DFT results

[HSE06@PBE] Ag2S (Cmcm): calculated smallest direct gap = 2.136 eV [measured: Ag2S (P21/c): band gap 1.0 eV (300 K)]
[PET-MAD-S 1.6 (machine-learned potential)] tetragonal GeScSbTe4 (I-4m2, #119): formation enthalpy = -0.46 eV atom⁻¹
[PET-OMat-S (machine-learned potential)] trigonal TaSiC2 (P3m1, #156): incompressibility = 189 GPa
[GGA-PBE] rhombohedral Ti4C3N (R-3m, #166), -3% biaxial strain parallel to (0001), zero out-of-plane strain: mean nearest-neighbour distance = 2.100 angstrom, distance from carbon to the closest atom in its first coordination shell = 2.086 angstrom, largest C–ligand distance in the first coordination shell = 2.136 angstrom
[LDA] trigonal Ga2SeS (P-3m1, #164), ordered, space group P-3m1, 0% unlike pairs (remark: doubtful: it includes the strain energy of another functional's geometry): total energy with respect to the P-6m2-ordered phase = -0.229 meV/atom
[LDA] tetragonal Ba2NiVO6 (P4/mmm, #123) (remark: doubtful): formation enthalpy = -2.76 eV atom⁻¹
[PET-OMat-S (machine-learned potential)] cubic In3GaSb4 (P-43m, #215): incompressibility = 37 GPa
[vdW-DF-cx] trigonal NaAu3Se2 (P-3m1, #164): formation enthalpy = -0.13 eV atom⁻¹
[GGA-PBEsol] cubic CaMg4Sc (F-43m, #216): mass density = 2.012 g/cm^3, mean nearest-neighbour distance = 3.143 angstrom, lattice parameter a = 8.442 angstrom, average nearest-neighbor distance at the 16-coordinate Sc site = 3.537 angstrom
[HSE] tetragonal Al2AsSb (P-4m2, #115), +2% biaxial strain parallel to (001), zero out-of-plane strain: calculated band-gap energy = 1.31 eV
[MACE-MPA-0 (machine-learned potential)] orthorhombic CuNi2O3 (Cmcm, #63) (remark: doubtful: it relaxed to a cell whose proportions differ from the given one's by over 8%): VRH shear modulus G = 82.47 GPa, Hill Young's modulus E_H = 217.1 GPa, highest phonon frequency at q = 0 for the cell used in the calculation = 414.2 1/cm, total energy with respect to the Cmmm-ordered phase = 2.884 meV/atom, Voigt-Reuss-Hill Poisson ratio ν_VRH = 0.317, longitudinal sound velocity v_l (polycrystalline) = 6.794 km s⁻¹
[PET-OMat-S (machine-learned potential)] tetragonal Zn5S4Se (I-4m2, #119), -1.2% (001) biaxial strain: atomic volume = 20.6 Å^3/atom
[GGA-PBEsol] orthorhombic TiSi (Cmmm, #65): lattice parameter a = 3.623 angstrom, lattice parameter b = 4.117 angstrom, cell parameter along the c axis = 3.793 angstrom, mass density = 4.458 g/cm^3, mean nearest-neighbour distance = 2.623 angstrom [measured: TiSi (FeB type, Pnma): density 4.34 g/cm³]
[HSEsol] cubic TiGe (F-43m, #216): calculated smallest direct gap = 0.710 eV
[rigid-ion Morse (force field)] BaSc2Si2O8 (P-3) (remark: doubtful: it relaxed to a cell whose proportions differ from the given one's by over 8%; without LO-TO splitting): highest-frequency Γ mode without LO–TO splitting = 988 1/cm
[MACE-MPA-0 (machine-learned potential)] hexagonal MgS (P63mc, #186): atomic volume = 23.2 Å^3/atom [measured: MgS (Fm-3m): volume 17.61 Å³/atom (diffraction)]